Within DFT (LDA), Al<sub>4</sub>P<sub>3</sub>Sb<sub>2</sub>Sc (P1, No. 1) is found to have a volume per atom of 23.8 A^3/atom.
FMgNSr (R3m, No. 160) was studied in MS0, where its volume per atom equals 18.3 A^3/atom.
zirconium (Fm-3m, No. 225) was studied in DFT-PBEsol, where its volume per atom equals 22.3 A^3/atom. Experimentally, Zr (Im-3m) has a volume of 23.72 Å³/atom (diffraction).
BiLiO<sub>2</sub> (C2/c, No. 15) was studied in PET-OMAD-S (machine-learned potential), where its volume per atom equals 15.1 A^3/atom. As measured, BiLiO2 (Ibam) has a volume of 14.51 Å³/atom (diffraction).
Within PET-OMAD-S (machine-learned potential), Sr2AgCd (Amm2) is found to have a volume per atom of 32.3 A^3/atom.
Cd<sub>5</sub>SSe<sub>4</sub> (R3m, No. 160) was studied in DFT (r2SCAN), where its volume per atom equals 28.1 A^3/atom.
Within HSE12s, GeRuTa (P-6m2, No. 187) is found to have a volume per atom of 15.0 A^3/atom.
AlGa<sub>2</sub>InSb<sub>4</sub> (P-42m, No. 111) was studied in optB88-vdW, where its volume per atom equals 32.0 A^3/atom.
La<sub>2</sub>PtTe (R-3m, No. 166) was studied in HSE03, where its volume per atom equals 31.1 A^3/atom.
Within DFT (r2SCAN), K2Cd2F4BrCl (I4mm) is found to have a volume per atom of 21.9 A^3/atom.
pyrite-type germania was studied in MACE-MPA-0 (machine-learned potential), where its volume per atom equals 9.0 A^3/atom. As measured, GeO2 (P42/mnm) has a volume of 9.20 Å³/atom (diffraction).
BaCdO<sub>2</sub> (P3<sub>1</sub>21, No. 152) was studied in DFT-PBEsol, where its volume per atom equals 19.2 A^3/atom. As measured, BaCdO2 (Pnma) has a volume of 16.86 Å³/atom (diffraction).
CoRuAu2 (I-4m2) was studied in hybrid DFT (HSE06), where its volume per atom equals 15.6 A^3/atom.
Within DFT (r2SCAN), Cu<sub>2</sub>NSr<sub>4</sub> (I4/mmm, No. 139) is found to have a volume per atom of 29.4 A^3/atom.
Within DFT (r2SCAN), Hg<sub>4</sub>SeTe<sub>3</sub> (P-4m2, No. 115) (remark: doubtful: two programs disagree under PBEsol) is found to have a volume per atom of 34.0 A^3/atom.
ε-iron monosilicide (ε<sub>biax</sub> = +1% in the (001) plane) was studied in DFT-PBEsol, where its volume per atom equals 10.8 A^3/atom.